Simulation summary

formula & space group & system & experiment & functional & remark & result \\
\hline
NaHgSbTe4 & I-4 & - & - & HSE12s & doubtful & mh* (harmonic average over directions) 0.750 mₑ \\
Ni2Sc3Zn & P4/mmm & - & - & PBEsol & - & lattice constant a 3.181 Å; lattice constant c 9.564 Å; density 5.451 g/cm³; avg. NN distance rNN 2.728 Å \\
fergusonite LaNbO4 & C2/c & - & highest zone-centre phonon 803 cm⁻¹ (at room temperature, by Raman spectroscopy, on a polycrystal) & PBEsol & without LO-TO splitting & highest optical phonon frequency at Γ 783 cm-1 \\
Ba3SSe2 & Immm & - & - & PBEsol & - & heat of formation -2.1 eV per atom \\
Ni2Zn3Zr & P6/mmm & - & - & PBEsol & - & heat of formation -0.4 eV per atom \\
As2GaIn3PSb & Pm & - & - & r2SCAN & - & cell volume per atom 28 A^3/atom \\
C6HfSi4Zr & Cm & - & - & PET-MAD-S 1.6 (machine-learned potential) & - & cell volume per atom 12 A^3/atom \\
Ag4Si & I-42m & - & - & HSE06 & - & calculated energy band gap 0.0 eV \\
SrSe4 & C2/c & - & - & HSE06 & - & cell volume per atom 29 A^3/atom \\
cubic diamond (C) & - & (110) biaxial strain, ε = +1.5% & unstrained C (Fd-3m): volume 5.67 Å³/atom (diffraction) & PBEsol & - & cell volume per atom 6 A^3/atom \\
Ca3GaO & Pm-3m & - & - & r2SCAN & doubtful & lowest zone-center optical phonon frequency (negative if imaginary) 106.1 cm-1 \\
N5Ti4 & I4/m & - & - & AM05 & - & density of states within about 0.2 eV of the Fermi energy 0.232 states/eV per atom \\